DFT results

With r²SCAN, we obtain for Zr2WRu3Si3 (zirconium tungsten ruthenium silicide) (Amm2) ((001)-plane biaxial strain: +1.5%) a density of states N(E) averaged over approximately EF ± 0.2 eV of 0.574 states/eV per atom, a total energy per atom referenced to zero strain of 7.452 meV atom⁻¹ and a mean in-plane stress (negative in compression) of 5.039 GPa.

With r²SCAN, we obtain for Ba2PtCu (R3m) (-0.75% biaxial strain in the (0001) plane) a density of states N(E) averaged over approximately EF ± 0.2 eV of 0.856 states/eV per atom, a ⟨vF⟩ of 3.333 10⁵ m/s, a total energy per atom referenced to zero strain of 1.034 meV atom⁻¹ and a mean in-plane stress (negative in compression) of -0.589 GPa.

With GGA-PBEsol, we obtain for Ga3Al5N7P (P3m1) (under +1.5% shear between [1-100] and [0001]) a density of states N(E) averaged over approximately EF ± 0.4 eV of 0.067 states/eV per atom, a total energy per atom referenced to zero strain of 0.636 meV atom⁻¹ and a stress in shear of 1.121 GPa.

With r²SCAN, we obtain for Mn15Co (Cmmm) (remark: doubtful) a calculated energy gap of 0.00 eV.

Calculations on PbBi2S4 (lead bismuth sulfide) (R-3m) with r²SCAN yield a hole effective mass (harmonic mean over directions) of 0.665 m₀.

With PBEsol+D3(BJ), we obtain for GaP (gallium phosphide) (Pa-3) (keeping the GaAs lattice) a calculated energy gap of 0.00 eV. When unstrained GaP (zincblende, F-43m) is measured, the band gap is 2.27 eV (300 K, indirect).

With PET-OMat-S (machine-learned potential), we obtain for Sn2Ge13Si (P3m1) a C44 of 31.33 GPa, a polycrystalline Poisson's ratio ν (Hill average) of 0.221, an empirical-model Hv of 5.411 GPa, a vL (polycrystal) of 4.481 km s⁻¹, an isotropic aggregate VS of 2.682 km s⁻¹ and a θD from the mean sound velocity of 301.4 K.

With PBEsol+U+SOC, we obtain for intermetallic PrAg2Ga2 (I4/mmm) a density of states N(E) averaged over approximately EF ± 0.2 eV of 0.585 states/eV per atom, a maximum local spin moment of 1.900 μB and a largest orbital moment magnitude on any atom of 2.347 μB.

With rigid-ion Morse (force field), we obtain for Ca2SnO4 (calcium tin oxide) (I4/mmm) (under an applied pressure of 16 GPa) a K0 of 203 GPa. In the lab, Ca2SnO4 (orthorhombic Pb2PtO4-type, Pbam) shows a bulk modulus of 125 GPa (300 K, high-pressure synchrotron powder XRD).

With r²SCAN, we obtain for Zr2GeC MAX phase (P63/mmc) a V/N of 16.6 Å3/atom.

With GGA-PBEsol, we obtain for InGaAl3P5 (indium gallium aluminum phosphide) (R3m) (under biaxial strain of +3.6% in the (0001) plane, other dimensions fixed) an electron band mass of 0.14 m₀.

With WC, we obtain for TaP (Cmcm) (+2% biaxial strain in the (001) plane) a reflectance R at λ = 589 nm of 49.66 %, a n at 589 nm of 3.564, an imaginary refractive index (589 nm) of 2.736, a n at 193 nm of 2.211 and an imaginary refractive index (193 nm) of 2.749.

With vdW-DF2, we obtain for Zr3NiLiCuAl3 (P-62c) a V/N of 17.4 Å3/atom.

Calculations on ScAgV2O7 (C2) with r²SCAN yield a hole effective mass (harmonic mean over directions) of 2.512 m₀.

Calculations on CrNbN2 (chromium niobium nitride) (Cm) with PBEsol+DMFT yield a maximum dynamically screened moment of a d shell in the paramagnetic state of 2.593 μB and a largest instantaneous d-shell moment m_inst of 2.873 μB.

With LDA (VWN), we obtain for Hf4O4TeS3 (I4mm) a hole effective mass (harmonic mean over directions) of 0.461 m₀.

With r2SCAN+D3(BJ), we obtain for C2H8N4O3 (P21/c) (under an applied pressure of 1.5 GPa) (remark: doubtful) an electron band mass of 2.22 m₀.

Calculations on CuAlTe2 (copper aluminum telluride) (I-42d) ((001)-plane biaxial strain: -3%) with PET-OMAD-S (machine-learned potential) yield a V/N of 26.3 Å3/atom.

With HSE, we obtain for SrLi2Y3S6 (C2/m) a K0 of 58 GPa.

With GGA-PBEsol, we obtain for MoRuSi (P-6m2) a formation energy per atom of -0.39 eV/atom.

With HSE06+D3, we obtain for C10H14MgN4O8 (P-1) (+1.5% biaxial strain in the (001) plane) a calculated energy gap of 4.83 eV.

Calculations on intermetallic TaCoNi2Al4 (P4/mmm) with DFT-LDA yield a formation energy per atom of -0.45 eV/atom.

Calculations on Ru3Ni2Al5 (P2/m) (-0.75% biaxial strain in the (001) plane) with r²SCAN yield a lattice parameter a of 6.424 Å, a lattice parameter b of 3.000 Å, a c-axis lattice parameter of 6.529 Å, a D_calc of 7.332 g/cm³, a mean distance to the closest neighbouring atom of 2.502 Å and a minimum first-shell distance around Ni of 2.508 Å.

With MS-PBEl, we obtain for intermetallic LaMnTiSn2 (I-4m2) (remark: doubtful: it includes the strain energy of another functional's geometry) a formation energy per atom of -0.45 eV/atom.